First-principles data

PBEsol gives the (001) face of C54 TiSi2 (film thickness 4.3 Å) a N(E) within ~0.2 eV of EF of 0.782 states/eV per atom.

r²SCAN gives Co1 Pd1 Si2 [P21] a N(E) within ~0.2 eV of EF of 0.398 states/eV per atom.

PBEsol gives Mn2 Sb1 [P4/nmm] (remark: not the ground state) a N(E) within ~0.2 eV of EF of 0.948 states/eV per atom, a spin polarization near the Fermi level of -6.08 % and a maximum local spin moment of 2.859 μ_B. Experimentally, Mn2 Sb1 (P4/nmm) has an ordered moment of 3.87 μB (Cu2Sb type, for Mn, Mn II site).

PBEsol predicts that a (010) film of InPb (about 10 Å thick ({110} on the underlying cubic axes), with Tl for the outermost In) has a N(E) within ~0.2 eV of EF of 0.508 states/eV per atom.

PBEsol predicts that the (11-20) face of C1 Ge1 Si2 [P3m1] (film thickness 5.1 Å) has a N(E) within ~0.2 eV of EF of 0.434 states/eV per atom.

vdW-DF-cx predicts that the (0001) face of Ag [R-3m] (film thickness 21.3 Å) has a N(E) within ~0.2 eV of EF of 0.296 states/eV per atom.

WC predicts that the (001) face of N1 Ti1 (film thickness 6.4 Å) has a N(E) within ~0.2 eV of EF of 0.399 states/eV per atom.

PBEsol gives the (11-20) face of Cu2 Ga1 Sr1 [R-3m] (film thickness 4.2 Å) a N(E) within ~0.2 eV of EF of 0.835 states/eV per atom.

PBE predicts that Pd3 Pt2 [Immm] has a N(E) within ~0.2 eV of EF of 1.992 states/eV per atom.

rev-vdW-DF2 predicts that the (001) face of Co2 Cu1 [P2/m] (film thickness 18.2 Å) has a N(E) within ~0.2 eV of EF of 1.120 states/eV per atom, a spin polarization near the Fermi level of -70.88 % and a maximum local spin moment of 1.683 μ_B.

PBEsol predicts that a sheet of TiSSe [P3m1] (2 layers) has a N(E) within ~0.2 eV of EF of 0.251 states/eV per atom.

PBEsol gives Al2 As1 Ga1 La2 [Imm2] a N(E) within ~0.2 eV of EF of 0.240 states/eV per atom.

PBEsol gives a (110) film of Li3Mg2 (about 9 Å thick, with Sc for the outermost Li) a N(E) within ~0.2 eV of EF of 1.010 states/eV per atom.

PBEsol predicts that Mn2AlB2 MAB phase [Cmmm] has a N(E) within ~0.2 eV of EF of 0.533 states/eV per atom, a spin polarization near the Fermi level of 21.84 % and a maximum local spin moment of 0.350 μ_B. In experiments on it, the ordered moment is 0.71 μB (for Mn, at 1.6 K, by neutron diffraction).

PBE gives the (10-10) face of C1 Cr2 [P-3m1] (film thickness 9.7 Å) (remark: doubtful) a N(E) within ~0.2 eV of EF of 0.896 states/eV per atom.

PBEsol gives Ba1 Bi1 Pd2 Sb1 [Pmm2] a N(E) within ~0.2 eV of EF of 0.548 states/eV per atom.

PBEsol predicts that the (001) surface of TiTa2N3 [I4/mmm] (6.5 Å film) has a N(E) within ~0.2 eV of EF of 0.624 states/eV per atom.

PBE gives the (010) face of Ge2 Pt1 Zr1 [Pmn21] (film thickness 18.6 Å) a N(E) within ~0.2 eV of EF of 0.434 states/eV per atom.

PBEsol predicts that the (010) surface of NbMn [Cmmm] (13.4 Å film) has a N(E) within ~0.2 eV of EF of 1.118 states/eV per atom, a spin polarization near the Fermi level of 10.04 % and a maximum local spin moment of 1.591 μ_B.

PBE predicts that ordered InP0.5Sb0.5 [P3m1] has a N(E) within ~0.2 eV of EF of 0.055 states/eV per atom.

LDA predicts that Au1 Be1 [P213] has a N(E) within ~0.2 eV of EF of 0.255 states/eV per atom.

rSCAN gives the (001) face of lautite (CuAsS) [Pnma] (film thickness 8.1 Å) a N(E) within ~0.2 eV of EF of 0.524 states/eV per atom.

PBE+D3(BJ) gives a slab model of the (100) surface of As1 Bi1 (thickness ≈ 11 Å, P substituted for the outermost As) a N(E) within ~0.2 eV of EF of 0.174 states/eV per atom.

PBE gives the (110) face of L10 AuCu (film thickness 8.2 Å) (remark: doubtful) a N(E) within ~0.2 eV of EF of 0.227 states/eV per atom.